Computed values

* SnTi₃O₇ in P2₁/m, no. 11: r²SCAN Δa/a (%) per 1% ΔV/V 0.40, percentage b-axis strain at 1% volumetric strain 0.18, percent c-axis strain at 1% volumetric strain 0.43
* Li2ZrTeO6 in R3: HSE ε_∞ 3.78, refractive index (RI) 1.94, birefringence 0.035, reflectance in the transparent region below the gap 0.103, high-frequency polarizability α_∞ 12.3 Å³ per formula unit
* ordered BeGe₀.₅Si₀.₅N₂ in I4̄, no. 82: r²SCAN (remark: without LO-TO splitting) maximum zone-center phonon frequency (no LO-TO splitting) 853 cm^-1
* GaMnSr₂Te₅ in Cmc2₁, no. 36: r2SCAN+rVV10 mean Sr on-site force constant 57 N/m, mean Mn on-site force constant 76 N/m, mean Ga on-site force constant 124 N/m, mean Te on-site force constant 79 N/m
* Ta2Co2AlSb in I-42d, electrons: r2SCAN + spin-orbit coupling (remark: The undoped crystal's own electrons and holes change the coefficient by 10 μV/K or more up to 10¹⁸ per cm³ at 900 K, and the second set's often at heavier doping and lower temperature too. Those values hang on the gap, and on giving electrons and holes the same relaxation time. HSE06 gives these bands a gap of 1.31 eV) maximum power factor per unit relaxation time (PF/τ) at 300 K 12 ×10¹⁰ W/(m K² s), maximum power factor per unit relaxation time (PF/τ) at 600 K 35 ×10¹⁰ W/(m K² s), maximum power factor per unit relaxation time (PF/τ) at 900 K 62 ×10¹⁰ W/(m K² s)
* GaMgY in P6̄2m, no. 189: HSE06 + spin-orbit coupling undoped conductivity σ divided by scattering time τ at 300 K 52 ×10¹⁸ per Ω m s, undoped conductivity σ divided by scattering time τ at 600 K 53 ×10¹⁸ per Ω m s, undoped conductivity σ divided by scattering time τ at 900 K 55 ×10¹⁸ per Ω m s
* CoU in I2₁3, no. 199: r²SCAN closest U–Co contact distance 2.58 Å
* BaNdZn3GaO7 in P63mc: r²SCAN n_o 1.951, refractive index for light polarized along the c axis 1.957
* Ba₅B₃O₉Cl in C222₁, no. 20: r²SCAN ε_s 10.9
* titanium monosulfide in P6̄m2, no. 187, electrons in the conduction band: r2SCAN + spin-orbit coupling (remark: The undoped crystal's own electrons and holes change the coefficient by 10 μV/K or more up to 10²¹ per cm³ at 300 K, up to 10²¹ at 600 K and up to 10²¹ at 900 K, and the second set's often at heavier doping and lower temperature too. Those values, of which some even have their sign reversed, hang on the overlap, and on giving electrons and holes the same relaxation time. r2SCAN can close a real gap. HSE06 gives these bands no gap) S at carrier concentration 1e+18 cm⁻³ and T = 600 K 28 μV K⁻¹, S at carrier concentration 1e+19 cm⁻³ and T = 600 K 27 μV K⁻¹, S at carrier concentration 1e+20 cm⁻³ and T = 600 K 24 μV K⁻¹, S at carrier concentration 1e+21 cm⁻³ and T = 600 K -15 μV K⁻¹
* AuAgBa₄O₆ in Cmcm, no. 63: r²SCAN formation energy per atom -2.09 eV/atom
* SnRhSbO₆ in P4₂nm, no. 102: r²SCAN u_rms of Rh along c at 298 K 0.044 Å, r.m.s. amplitude of thermal vibration of Rh transverse to the c-axis at T = 298 K 0.049 Å, u_rms of Sn along c at 298 K 0.047 Å, r.m.s. amplitude of thermal vibration of Sn transverse to the c-axis at T = 298 K 0.055 Å, u_rms of Sb along c at 298 K 0.045 Å, r.m.s. amplitude of thermal vibration of Sb transverse to the c-axis at T = 298 K 0.052 Å
* AlInSrTe₄ in P4/nbm, no. 125, electrons in the conduction band: r2SCAN + spin-orbit coupling (remark: The undoped crystal's own electrons and holes change the coefficient by 10 μV/K or more up to 10¹⁸ per cm³ at 900 K, and the second set's often at heavier doping and lower temperature too. Those values hang on the gap, and on giving electrons and holes the same relaxation time. r2SCAN usually makes a gap too narrow. HSE06 gives these bands a gap of 1.27 eV) maximum power factor per unit relaxation time (PF/τ) for Seebeck magnitudes ≥ 100 μV/K at 300 K 2.4 ×10¹⁰ W/(m K² s), maximum power factor per unit relaxation time (PF/τ) for Seebeck magnitudes ≥ 100 μV/K at 600 K 11 ×10¹⁰ W/(m K² s), maximum power factor per unit relaxation time (PF/τ) for Seebeck magnitudes ≥ 100 μV/K at 900 K 30 ×10¹⁰ W/(m K² s)
* Ca6GeO8 in Fm-3m, holes: r2SCAN + spin-orbit coupling S at carrier concentration 1e+18 cm⁻³ and T = 900 K 851 μV K⁻¹, S at carrier concentration 1e+19 cm⁻³ and T = 900 K 652 μV K⁻¹, S at carrier concentration 1e+20 cm⁻³ and T = 900 K 454 μV K⁻¹, S at carrier concentration 1e+21 cm⁻³ and T = 900 K 255 μV K⁻¹
* GaFeLa₃S₇ in P6₃, no. 173: r2SCAN and HSE06 ε_∞ 6.31, ε_ionic 11.6, refractive index (RI) 2.51, birefringence 0.018, reflectance in the transparent region below the gap 0.185, high-frequency polarizability α_∞ 41.9 Å³ per formula unit
* Bi₂Sr₂O₂Se₃ in C2/m, no. 12: r²SCAN V/N 24.8 A^3/atom; vs experimental value: Bi2Sr2O2Se3 (P21/c): volume = 24.33 Å³/atom (295 K, diffraction)